Computed values

Calculations on the (100) surface of SrCu2Sb2 (P4/nmm) (4.5 Å film) with r2SCAN yield a WF of 3.94 eV.

With r²SCAN+SOC, we obtain for a (010)-oriented W₃GeSi₅ surface (No. 42) (13.7 Å thick) a WF of 4.28 eV.

Calculations on a film with its surfaces parallel to the (112̄0) planes of Bi (t ≈ 14 Å, outermost Bi atoms replaced with As) with PBE yield a WF of 4.52 eV.

Calculations on a (001)-oriented ReSTe surface (No. 216) (10.0 Å thick) with HSE06 (remark: doubtful: the k-mesh, or the interpolation on it, may be too coarse) yield a WF of 4.73 eV.

With LDA, we obtain for a sheet of 2H-TaS2 (P63/mmc) (1 layer) a WF of 6.17 eV. As measured, TaS2 (P63/mmc) has a work function of 5.6 eV.

With PBE, we obtain for a (100)-oriented ordered W₀.₅Mo₀.₅N surface (No. 44) (7.2 Å thick) a WF of 4.43 eV.

Calculations on a (010)-oriented V₂TaMoC₄ surface (No. 12) (4.5 Å thick) with PBEsol yield a WF of 4.40 eV.

With PBEsol, we obtain for a (112̄0)-oriented Ag surface (No. 166) (7.1 Å thick) a WF of 4.31 eV. In experiments on Ag (fcc, Fm-3m), the work function is 4.26 eV.

With PBEsol, we obtain for a (112̄0)-oriented Si₃CGe₂ surface (No. 156) (7.3 Å thick) a WF of 4.70 eV.

Calculations on a (110)-oriented ordered W₀.₈Mo₀.₂ surface (No. 12) (12.7 Å thick) with PBE yield a WF of 4.42 eV.

With r2SCAN, we obtain for a (001)-oriented S surface (No. 221) (20.3 Å thick) (remark: doubtful: the cells may differ in a second way, such as a distortion that only some of them made, so their differences needn't come from the stated change) a WF of 5.67 eV. When S (Fddd) is measured, the work function is 5.4 eV.

Calculations on a film with its surfaces parallel to the (110) planes of NiFe (film thickness ~9 Å, {100}-oriented with respect to the parent cubic axes, Ru in place of the outermost Fe) with PBEsol yield a WF of 4.98 eV.